At the PET-OMat-S (machine-learned potential) level, TiSnS4 in Imma shows an atomic volume of 22.3 Å3/atom.

At the PET-OMat-S (machine-learned potential) level, Nb2Si2BiSb in P4mm shows an atomic volume of 19.2 Å3/atom.

At the rVV10 level, TiMo2S3Se3 in Cm shows an atomic volume of 20.3 Å3/atom.

According to rev-vdW-DF2, 12H polytype of cadmium(II) iodide in P-3m1 has an atomic volume of 36.0 Å3/atom. In experiments on CdI2 (P3m1), the volume is 35.45 Å³/atom (diffraction).